Computed values

When RbCo(SeO4)2 in P-3 is calculated with r2SCAN+U, the ρ_calc is 3.89 g/cm3 and the E_compound − E_competing phases is 12 meV per atom.

We ran PBE on NaSb(BF4)F3 in Pmn21 and found that its ρ_calc is 2.46 g/cm3, its E_compound − E_competing phases is 32 meV per atom and its cohesive energy is 4.48 eV per atom.

We ran r2SCAN+rVV10 on Bi2Sn2Te2S3 in P-3m1 (orbitals: Bi S Sn Te) and found that its proportion of sulfur p states at the bottom of the conduction band of a free-standing single layer is 0.0 %, its Sn s-projected share of the lowest unoccupied states of the isolated monolayer is 0.0 %, its proportion of tin p states at the bottom of the conduction band of a free-standing single layer is 41 %, its Te s-projected share of the lowest unoccupied states of the isolated monolayer is 4 % and its proportion of tellurium p states at the bottom of the conduction band of a free-standing single layer is 10 %.

When ScSF in P4/nmm (NSP calculation) is calculated with PBE, the cell volume per atom is 14 Å³/atom.

When MnFe2Se4 in P222 is calculated with r2SCAN, the ρ_calc is 4.40 g/cm3 and the cohesive energy is 3.77 eV per atom.

We ran HSE06 on Li4UO5 in I4/m and found that its calculated energy band gap is 4.0 eV.

When rutile-type zirconia is calculated with HSE06, the formation energy from the elements is -3.5 eV per atom. In experiments on ZrO2 (P21/c), the formation enthalpy is -1101 kJ/mol, or -3.802 eV per atom (at 298.15 K).

When Tl2PbTe2 in R-3m is calculated with r2SCAN, the calculated Eg^dir is 0.37 eV.